Simulation summary

- CuC6O4N6H4 (C2/m): r²SCAN+rVV10 enthalpy of formation 0.01 eV per atom
- MgB2O4 (P21/c): HSE06 calculated smallest direct gap 8.15 eV
- Na2Mg3Br8 (R-3m), (0001) surface: r2SCAN surface energy γ 0.21 J m-2
- (100)-oriented CuGa3As2Te2 surface (P-4m2): r2SCAN (remark: may be polar) surface energy γ 0.57 J m-2
- Au3Al(NO2)4(NO3)16 (P-1): HSE06+D3 calculated VBM–CBM gap 3.35 eV
- Ag2Au3 (P4/m): r²SCAN+rVV10 mean atomic volume 17.1 Å³/atom
- (112)-oriented Y2Ge5 surface (Pmmn): RPBE DFT-RPBE adsorption energy E_ad of molecularly adsorbed N2 -0.24 eV
- ErRhIn (P-62m): r2SCAN mean atomic volume 20.6 Å³/atom; vs measured: volume = 20.55 Å³/atom (diffraction)
- In2SbAs (I-42d): r²SCAN+rVV10 mean atomic volume 31.2 Å³/atom
- Cd5ZnO6 (C2/m), point defect Al_i: r2SCAN (remark: may include the filling of a band) binding energy E_b of one inserted Al atom 0.78 eV, insertion voltage for a single Al atom 0.26 V
- (0001)-oriented CePdAl surface (P-62m): RPA, on RPBE's structures H adsorption energy (RPA) -0.87 eV
- BeSnP2 (I-42d): HSE06 calculated smallest direct gap 1.74 eV, calculated energy gap including spin-orbit interaction 1.59 eV
- (10-11)-oriented Co4AlGe3 surface (R3): RPBE RPBE-calculated nitrogen adsorption energy ΔE_N* 0.71 eV
- CrSiTe3 (R-3): r²SCAN+rVV10 mean atomic volume 27.9 Å³/atom
- Mn2CrSbO6 (R3), start: HSE06: G₀W₀@HSE06 G0W0 quasiparticle band gap with an HSE06 starting point 4.00 eV, minimum direct quasiparticle gap within a single spin channel (G_0W_0, HSE06 starting point) 4.26 eV, CBM spin splitting ΔE_CBM (G₀W₀/HSE06) 0.00 eV, energy separation between spin-up and spin-down valence band maxima from one-shot GW on HSE06 0.00 eV
- BaSr23Sn4O32 (Cmmm): r²SCANh density 5.00 g/cm^3, decomposition energy ΔE_d (compound minus competing phases) 41 meV per atom
- NaScSi2O6 (C2/c): an optimally tuned hybrid (PBE-based) calculated E_g^dir − E_g (optimally tuned hybrid) 0.04 eV, SR exact-exchange weight from optimal tuning 35.0 %, spread of the Wannier function used for tuning 0.91 Å²
- Mg3Ta4O12F2 (R-3m): r2SCAN enthalpy of formation -3.05 eV per atom
- PON (I212121), (101) surface: r2SCAN (remark: may be polar) surface energy γ 2.02 J m-2
- NiTaO4 (I4_1md): r2SCAN mean atomic volume 10.6 Å³/atom
- Be2Ge2As3P (C2): r²SCAN+rVV10 calculated smallest direct gap 1.32 eV
- ScSbS3 (Pnma), (001) surface: band alignment in G0W0 (on r²SCAN's bands) G₀W₀ ionization energy (IE) of the lowest-energy facet 6.78 eV, depth of the G0W0 quasiparticle conduction band edge below the vacuum level 4.46 eV
- (001)-oriented Pd16B3 surface (C2/c): RPBE DFT-RPBE adsorption energy E_ad of molecularly adsorbed O2 -0.58 eV
- (11-20)-oriented hexagonal dicobalt germanide surface: r2SCAN (remark: perhaps lowered by a distortion) surface energy γ 1.41 J m-2